ZnO (space group P63/m) by DFT-r2SCAN (remark: without LO-TO splitting) → highest optical phonon frequency at Γ 646 cm⁻¹; vs experimental value: ZnO (P63mc): highest zone-centre phonon = 552 cm⁻¹ (the silent B1 mode, at 10 K, by inelastic neutron scattering, on a single crystal)
BeCd5Se2Te4 (space group P3m1) by r2SCAN+D4 → atomic volume 30.6 A^3/atom
LiScAuGa (space group F-43m, #216) by TASK → hole effective mass (harmonic mean over directions) 0.344 m0
HfCo2Cu (space group P4/mmm, #123) by DFT-PBEsol → magnetic moment per atom 0.16 μ_B/atom
NdNi4In (space group F-43m, #216) by DFT-PBEsol → density of states N(E) averaged over approximately E_F ± 0.2 eV 1.860 states/eV per atom, spin polarization near the Fermi level 72.07 %, largest local spin magnetic moment μ_spin 3.027 Bohr magnetons
RuNi2Cu (space group P-6m2, #187) by r2SCAN+rVV10 → formation enthalpy 0.14 eV atom⁻¹
Mg3Cu2Tl (space group P4/mmm, #123) by PET-OMAD-S (machine-learned potential) → elastic stiffness coefficient c44 17.33 GPa, isotropic Poisson ratio (VRH) 0.332, isotropic aggregate V_P 3.549 km/s, v_t (polycrystal) 1.781 km/s, elastic Debye temperature θ_D 227.3 K
ZrPtZnIn (space group Imm2, #44) by DFT-r2SCAN → density of states N(E) averaged over approximately E_F ± 0.4 eV 0.344 states/eV per atom
Zn3InAlS6 (space group R3m, #160) by HSE06+D3(BJ) → atomic volume 19.7 A^3/atom
Al4Sb3As (space group P21, #4) by DFT-r2SCAN → formation enthalpy -0.20 eV atom⁻¹
Ta2ZrTiSi2 (space group C2/m, #12) by r2SCAN+rVV10 → atomic volume 16.4 A^3/atom
LaPt2PdSi2 (space group P-3m1, #164) by DFT-PBEsol → lowest ω_opt(Γ) (< 0 if imaginary) 90.69 cm⁻¹, phonon-limited basal-plane resistivity at 300 K 12.22 μΩ-cm, ρ_ph(300 K) along c 144.5 μΩ-cm, electron-phonon coupling constant λ 0.459, electronic mean free path at T = 300 K 12.51 nm
Ni6Au3Zn2Cu (space group C2/m, #12) by vdW-DF-cx → magnetic moment per atom 0.06 μ_B/atom
PtNiGeSi (space group Pmm2, #25), 7.5 GPa by DFT (LDA) → density of states N(E) averaged over approximately E_F ± 0.2 eV 0.229 states/eV per atom, ⟨v_F⟩ 6.557 10⁵ m/s
In3Al2N5 (space group I-4m2) by PBEsol+D3 (remark: doubtful: it includes the strain energy of another functional's geometry) → formation enthalpy -0.74 eV atom⁻¹
FeRhNi4 (space group Amm2, #38) by DFT-r2SCAN → formation enthalpy -0.06 eV atom⁻¹